## Sb4SeS5 (P1)
HSE06@PBE results
calculated width of the largest electronic gap close to E_F: 0.376 eV
calculated energy gap between occupied and unoccupied states: 0.376 eV

## pyrite-type ZnSe₂ (Pa3̄), As on the Se site, 1 of 16 replaced
PBE+D3(BJ) results
calculated width of the largest electronic gap close to E_F: 0.579 eV
calculated energy gap between occupied and unoccupied states: 0.000 eV

## alpha-quartz GeO2 (P3221), neutral O vacancy, 27-atom cell
LDA results
calculated width of the largest electronic gap close to E_F: 3.320 eV
calculated energy gap between occupied and unoccupied states: 3.320 eV
expt.: undoped GeO2 (hexagonal, quartz type, P3121): band gap = 6.6 eV

## ordered WS₀.₅Se₁.₅ (P3m1)
LDA results
calculated width of the largest electronic gap close to E_F: 0.794 eV
calculated energy gap between occupied and unoccupied states: 0.794 eV

## YSc₂In₃N₆ (Cm), neutral antisite Sc on the In sublattice (site 1 of 3), calculated in a cell of 24 atoms
r2SCAN+rVV10 results
calculated width of the largest electronic gap close to E_F: 1.758 eV
calculated energy gap between occupied and unoccupied states: 1.758 eV

## ordered W₀.₅Mo₀.₅Se₂ (C2/m), neutral Se self-interstitial, calculated in a cell of 24 atoms
revTPSS results
remark: doubtful: the cells may differ in a second way, such as a distortion that only some of them made, so their differences needn't come from the stated change
calculated width of the largest electronic gap close to E_F: 0.618 eV
calculated energy gap between occupied and unoccupied states: 0.618 eV
expt.: W0.5Mo0.5Se2 (monolayer, P63/mmc): optical gap = 1.57 eV (monolayer, 300 K, photoluminescence)

## Li2TaNbO6 (R3)
r²SCAN results
calculated width of the largest electronic gap close to E_F: 4.028 eV
calculated energy gap between occupied and unoccupied states: 4.028 eV

## anatase-type ZrO₂
LDA results
calculated width of the largest electronic gap close to E_F: 3.818 eV
calculated energy gap between occupied and unoccupied states: 3.818 eV
expt.: ZrO2 (P21/c): band gap = 5.5 eV

## ordered MgS₀.₇₅Te₀.₂₅ (P3m1), I on the Te site, 1 of 4 replaced
r2SCAN0 results
calculated width of the largest electronic gap close to E_F: 1.375 eV
calculated energy gap between occupied and unoccupied states: 1.244 eV
total magnetic moment per cell: 0.977 μB
largest atomic spin magnetic moment: 0.027 μB

## zinc-blende ZnS (F-43m), P substituting for S, 6.25% P
LDA results
calculated width of the largest electronic gap close to E_F: 1.643 eV
calculated energy gap between occupied and unoccupied states: 0.000 eV
expt.: undoped ZnS (sphalerite, F-43m): band gap = 3.7 eV (0 K)

## ordered Ge₀.₆Si₀.₄ (R3̄m)
HSE06@PBE results
remark: doubtful
calculated width of the largest electronic gap close to E_F: 0.993 eV
calculated energy gap between occupied and unoccupied states: 0.993 eV
expt.: Ge0.6Si0.4 (alloy, amorphous): optical gap = 1.53 eV (film, hydrogenated (about 10 at.% H), E04 gap (absorption 10^4 cm-1), photothermal deflection spectroscopy)

## ordered Mg₀.₇₅Zn₀.₂₅F₂ (Cmmm), neutral F vacancy (site 3 of 3), calculated in a cell of 24 atoms
GGA-PBEsol results
calculated width of the largest electronic gap close to E_F: 3.980 eV
calculated energy gap between occupied and unoccupied states: 0.000 eV

## ordered Ge₁.₅Si₁.₅N₄ (P6̄)
HSE06@PBE results
calculated width of the largest electronic gap close to E_F: 4.607 eV
calculated energy gap between occupied and unoccupied states: 4.607 eV

## B₆P₅N (Cm), S on the P site (site 3 of 3), dopant: S, 20%
TPSS results
calculated width of the largest electronic gap close to E_F: 0.752 eV
calculated energy gap between occupied and unoccupied states: 0.000 eV

## ordered Hf₀.₅Zr₀.₅O₂ (P2₁), neutral antisite Zr on the Hf sublattice, calculated in a cell of 24 atoms
HSE06@PBE results
calculated width of the largest electronic gap close to E_F: 5.980 eV
calculated energy gap between occupied and unoccupied states: 5.980 eV

## SrCd₂As₂ (P3̄m1), Ca on the Sr site, 1 of 6 replaced
r²SCAN results
calculated width of the largest electronic gap close to E_F: 0.666 eV
calculated energy gap between occupied and unoccupied states: 0.666 eV

## SrCu₂O₂ (I4₁/amd)
PBE+D3(BJ) results
calculated width of the largest electronic gap close to E_F: 1.772 eV
calculated energy gap between occupied and unoccupied states: 1.772 eV
expt.: band gap = 3.2 eV (p-type)

## BN (I-4m2), C substituting for N, under -2% of biaxial strain in the (001) plane, 1 in 16
PBE0 results
calculated width of the largest electronic gap close to E_F: 4.836 eV
calculated energy gap between occupied and unoccupied states: 0.000 eV
expt.: undoped BN (hexagonal, P63/mmc): band gap = 6.4 eV (approximate)

## Sb₂SeTe₂, isolated sheet, in-plane strain ε_xx = ε_yy = +0.75%
HSE results
calculated width of the largest electronic gap close to E_F: 1.097 eV
calculated energy gap between occupied and unoccupied states: 1.097 eV

## GeSi3 (R3m)
GFN1-xTB (tight binding) results
calculated width of the largest electronic gap close to E_F: 0.326 eV
calculated energy gap between occupied and unoccupied states: 0.326 eV

## diamond cubic Si (Fd-3m)
r²SCAN results
calculated width of the largest electronic gap close to E_F: 0.773 eV
calculated energy gap between occupied and unoccupied states: 0.773 eV
expt.: band gap = 1.11 eV (cubic)

## ordered Hf₀.₅Zr₀.₅S₂ (P3̄m1)
HSE results
calculated width of the largest electronic gap close to E_F: 1.483 eV
calculated energy gap between occupied and unoccupied states: 1.483 eV

## hexagonal CsMgCl₃, neutral Cl vacancy, calculated in a cell of 30 atoms
HSE results
calculated width of the largest electronic gap close to E_F: 4.105 eV
calculated energy gap between occupied and unoccupied states: 1.455 eV
total magnetic moment per cell: 1 μB
largest atomic spin magnetic moment: 0.048 μB
expt.: undoped CsMgCl3 (P63/mmc): band gap = 8.5 eV

## ZnO, N on the O site, dopant: N, 12.5%
PBE0 results
calculated width of the largest electronic gap close to E_F: 1.520 eV
calculated energy gap between occupied and unoccupied states: 0.000 eV
total magnetic moment per cell: 0.998 μB
largest atomic spin magnetic moment: 0.432 μB
expt.: undoped ZnO (wurtzite, P63mc): band gap = 3.37 eV (bulk)

## WMo₃Se₂Te₆ (P3m1), As on the Te site (site 4 of 6), 1 of 18 replaced
rev-vdW-DF2 results
remark: doubtful
calculated width of the largest electronic gap close to E_F: 0.361 eV

## MgCdZn₂Te₄ (P4̄m2), neutral Mg vacancy, calculated in a cell of 32 atoms
r²SCAN results
calculated width of the largest electronic gap close to E_F: 1.556 eV
calculated energy gap between occupied and unoccupied states: 0.000 eV

## ordered GeS₀.₅Se₀.₅ (Pmn2₁)
HSE06@PBE results
calculated width of the largest electronic gap close to E_F: 1.295 eV
calculated energy gap between occupied and unoccupied states: 1.295 eV
expt.: GeS0.5Se0.5 (alloy, Pnma): band gap = 1.28 eV (optical absorption)

## moissanite-6H (SiC)
HSE06@PBE results
calculated width of the largest electronic gap close to E_F: 2.934 eV
calculated energy gap between occupied and unoccupied states: 2.934 eV
expt.: band gap = 3.0 eV (6H, indirect)

## LaYO3 (P3m1), neutral O vacancy (12-fold site), 30-atom cell
GGA-PBE results
calculated width of the largest electronic gap close to E_F: 2.768 eV
calculated energy gap between occupied and unoccupied states: 0.866 eV

## GeSb₂Te₄ (R3m)
B3LYP results
remark: doubtful
calculated width of the largest electronic gap close to E_F: 0.829 eV
calculated energy gap between occupied and unoccupied states: 0.829 eV

## ZrSiC₂ (R3m)
HSE results
calculated width of the largest electronic gap close to E_F: 1.896 eV
calculated energy gap between occupied and unoccupied states: 1.896 eV

## Hf₂ZrS₄Se₂ (C2/m), neutral antisite Se on the Hf sublattice, calculated in a cell of 27 atoms
PBE+D3(BJ) results
calculated width of the largest electronic gap close to E_F: 0.765 eV
calculated energy gap between occupied and unoccupied states: 0.765 eV